DFT results

Calculations on S-site Cl in a sheet of TaSSe (1 of 12 replaced) with DFT-PBEsol yield an electron work function of 5.03 eV.
With DFT (LDA), we obtain for a neutral O vacancy (site 3 of 3) in SiO2 in C2221 (36-atom cell) an average nearest-neighbor outward relaxation at the defect site of -0.305 Å and a maximum atomic displacement in the host lattice of 0.654 Å.
With DFT (LDA), we obtain for a two-dimensional structure of TiSSe in P3m1, trigonal (number of layers: 5) a cleavage energy E_cl of 0.31 J/m2.
Calculations on Ge2MoCrTe6 in R3, rhombohedral with DFT-PBE (remark: doubtful: it includes the strain energy of another functional's geometry) yield a formation energy from the elements of 0.00 eV per atom.
With DFT (LDA), we obtain for intermetallic NbW(010) in Cmmm, orthorhombic (9.0 Å thick) a surface energy of 3.01 J/m2.
With mBJ, we obtain for the neutral H interstitial in LiGaSiO4 in C2/m, monoclinic (simulation box of 28 atoms) a calculated E_gap (HOMO-LUMO) of 0.000 eV.
Calculations on Al4BSbAs4 in Imm2, orthorhombic with DFT-PBEsol yield an electron effective mass of 0.33 m₀.
Calculations on a neutral Si monovacancy (site 3 of 4) in tin silicide SnSi7 in P-4m2, tetragonal (simulation box of 32 atoms) with MS2 yield a calculated E_gap (HOMO-LUMO) of 0.000 eV.
With BLYP, we obtain for a neutral Hf monovacancy in barium strontium hafnium oxide BaSrHf2O6 in Cmmm, orthorhombic (simulation box of 30 atoms) a net spin magnetic moment per cell of 4 μ_B and a largest single-site spin moment (m_max) of 0.600 μ_B.
Calculations on the hafnium titanium oxide HfTiO4 in I4_1/amd, tetragonal with DFT-PBE yield a length of lattice vector a of 6.797 Å, a c of 6.405 Å, a ρ_calc of 6.517 g/cc, a ⟨d_NN⟩ of 1.860 Å and a minimum interatomic distance of 1.810 Å. Measurements on HfTiO4 (Pbcn) find a density of 7.21 g/cm³.
With DFT-PBEsol, we obtain for the (100) surface of YRu2Si2 in I4/mmm (6.2 Å film) a surface energy of 2.46 J/m2.
With DFT-PBE, we obtain for Ge-site Sn in Ti3C2Ge in P6_3/mmc, hexagonal (Sn doping level: 25%) a density of states within about 0.4 eV of the Fermi energy of 0.307 states/eV per atom.
Calculations on Bi substituting for Sb (5-fold site) in SrCu2Sb2 in P4/nmm (25% Bi) with DFT-PBEsol yield a density of states within about 0.4 eV of the Fermi energy of 0.301 states/eV per atom.
With DFT-PBE, we obtain for the scandium aluminum nitride ScAl3N4 in Pm-3m, cubic an arithmetic mean of the Voigt and Reuss shear moduli of 182.5 GPa, a polycrystalline Young's modulus (Hill) of 432.2 GPa, a mixing energy relative to ScN and AlN in the Fm-3m structure of 158.4 meV/atom, a ν (Hill average) of 0.184, a longitudinal sound speed in the polycrystalline material of 10.83 km s⁻¹ and a polycrystalline transverse sound velocity of 6.735 km s⁻¹.
Calculations on a neutral S monovacancy (site 1 of 3) in TaMoS3Te in P3m1, trigonal (pure-element reservoirs, 24-atom supercell) with SevenNet-0 (machine-learned potential) (remark: doubtful: it includes the strain energy of another functional's geometry) yield a ΔE_f of 2.77 eV.
With DFT-r2SCAN, we obtain for Al2AsSb(11-20) in R3m, rhombohedral (6.3 Å thick) a ⟨d_NN⟩ of 2.497 Å, a distance between the top and bottom atomic planes of the slab of 4.906 Å and a minimum interatomic distance of 2.418 Å.
With DFT-PBEsol, we obtain for the (100) facet of tantalum manganese germanide TaMnGe4 in C2/m, monoclinic (16.5 Å thick) a ⟨d_NN⟩ of 2.602 Å, a distance between the top and bottom atomic planes of the slab of 15.12 Å and a minimum interatomic distance of 2.498 Å.
With PBE+D3(BJ), we obtain for the (110) surface of zinc-blende InP in F-43m (12.6 Å film) an ionization energy of 5.20 eV. In the lab, the (110) surface of InP (F-43m) shows an ionisation energy of 5.85 eV ((110) face, photoemission).
Calculations on chalcopyrite AgAlS2(110) in I-42d, tetragonal (8.0 Å thick) with PBEsol+D3(BJ) yield an electron affinity (EA) of 4.00 eV.
Calculations on ZrSnGeSiO8 in Pm, monoclinic with DFT-PBEsol yield a Sn–neighbour distance averaged over the 6 closest atoms of 2.048 Å and a Zr–neighbour distance averaged over the 6 closest atoms of 2.070 Å.
Calculations on Ti2VCN2 in Immm, orthorhombic with DFT (LDA) (remark: doubtful: it includes the strain energy of another functional's geometry) yield a formation energy from the elements of -1.55 eV per atom.
With DFT-PBEsol, we obtain for D023 ZrAl3 in I4/mmm, tetragonal a density of states within about 0.2 eV of the Fermi energy of 0.271 states/eV per atom.
Calculations on Bi substituting for Zn in Mg3Zn2O5 in R-3m (1 in 14) with r2SCAN+D3(BJ) yield a calculated widest DOS gap near the Fermi level E_F of 2.736 eV and a calculated E_gap (HOMO-LUMO) of 0.000 eV.
Calculations on Sn2GeSi9 in P31m, trigonal with DFT-PBE yield a formation energy from the elements of 0.11 eV per atom.